First-principles data

Compound	Symmetry	Case	Functional	Remark	Result	lab value
Zr₄Ir	I4/m	-	BEEF-vdW	-	crystallographic density Dx 8.81 g/cm^3; ΔE vs. competing phases 34 meV per atom; DOS at EF 1.14 per eV per atom	-
sellaite (MgF₂)	-	-	the RPA on the volume (on r2SCAN's orbitals)	-	V_RPA 10.84 Å³ per atom	volume = 10.87 Å³/atom (diffraction)
L10 FePt	P4/mmm	(102) surface	r2SCAN	-	surface formation energy 2.23 J m⁻²	-
Ga4V2O9	C2/m	-	r2SCAN+U	-	crystallographic density Dx 5.40 g/cm^3; ΔE vs. competing phases 5 meV per atom	-
ScGeSe₃	R3̄	light: lamp, lifetime: 1, gap: HSE06, bands: semilocal, electron mobility: 0.12	HSE06, with r2SCAN's spin-orbit correction	with an input set by hand	computed absorber band gap in the cell 1.81 eV	-
Ba2Cu6P5	I4/mmm	(107) surface	r2SCAN	-	electron work function 4.10 eV	-
CoH₆C₄O₆	P2₁/c	-	r2SCAN+U+rVV10	-	mean atomic volume 8.7 Å³ per atom	volume = 9.70 Å³/atom (5 K, diffraction)
Mn₅Co₂(112̄0) slab	R3̄m	-	r2SCAN	-	electron work function 4.42 eV	-
cubic SrSnO3	Pm-3m	-	r2SCAN	-	mass loss as O₂ in the first decomposition step 6.3 %	-
Ca₃SbBO₃	P6₃/mmc	-	r2SCAN	-	bulk modulus B 67 GPa	-
AgSn₃Te₄	Pm3̄m	-	r2SCAN+rVV10	-	formation energy -0.20 eV/atom	-
CuCdAlTe₃	Cm	-	r2SCAN+rVV10	-	bulk modulus B 52 GPa	-
Ag₂CdGeSeS₃	Cm	-	HSE06	-	mean atomic volume 24.0 Å³ per atom	-
Ga₂Se₂S	Imm2	-	r2SCAN+rVV10	-	mean atomic volume 23.7 Å³ per atom	-
LiCaN	Pnma	-	derived from diffusion Monte Carlo on cohesion (with LDA's fixed nodes) and from the RPA on formation and cohesion (on r2SCAN's orbitals)	-	RPA underestimate of E_coh 0.17 eV/atom	-
FeCoBe₂	P4/mmm	-	r2SCAN	-	mean atomic volume 9.0 Å³ per atom	-
C2H7NS	Cc	-	HSE06	-	computed minimum direct band gap 4.91 eV	-
Y3CdN	Imma	-	r2SCAN	-	mean atomic volume 22.3 Å³ per atom	-
Ti₄Zn₃Al	Pmmm	-	r2SCAN, from the Fermi surface	-	⟨ωp⟩ 4.07 eV	-
Ba5Y2Al2ZrO13	P63/mmc	-	r2SCAN	-	formation energy -3.39 eV/atom	-
Li₅SbO₅	C2/m	-	r2SCAN	-	formation energy -2.04 eV/atom	-
VSe₄I	C2/c	-	HSE06	-	computed VBM–CBM gap 0.00 eV	-
Fe₃Ir₄	C2/m	-	r2SCAN	-	maximum local magnetic moment 3.14 Bohr magnetons; Js 0.30 T; magnitude of the spin polarisation P at the Fermi energy 0.00 %; FM stabilisation energy against the most favourable competing order -114 meV per magnetic atom	-
CdP2	I4122	-	r2SCAN+rVV10	-	bulk modulus B 56 GPa	-